First-principles data

* CuV2O6 in P-1: r2SCAN+U cell volume per atom 12.3 Å³ per atom
* In1 K1 Te2 in I$\bar{4}$m2, #119: r2SCAN+rVV10 cell volume per atom 35.8 Å³ per atom [experimental value: In1 K1 Te2 (I4/mcm): volume = 33.78 Å³/atom (296 K, diffraction)]